crystal & symmetry & system & lab value & theory & remark & highest phonon wavenumber at q = 0 (without LO–TO splitting) [1/cm] \\
\hline
ordered MgS$_{0.6}$Se$_{0.4}$ & Cm & -1.2% biaxial strain parallel to (001) & - & DFT (r2SCAN) & without LO-TO splitting & 374 \\
B2 cobalt monosilicide & - & uniaxially strained by +1% along [001], zero transverse strain & unstrained CoSi (B20 cubic, P213): highest zone-centre phonon 423.4 cm⁻¹ (single crystal, 40 K, inelastic neutron scattering) & DFT (LDA) & without LO-TO splitting & 277 \\
Sn$_2$Al$_2$Ba & I4/mmm & - & - & rev-vdW-DF2 & without LO-TO splitting & 228 \\
SnTi$_2$HfC$_4$ & P3m1 & - & - & BEEF-vdW & without LO-TO splitting & 676 \\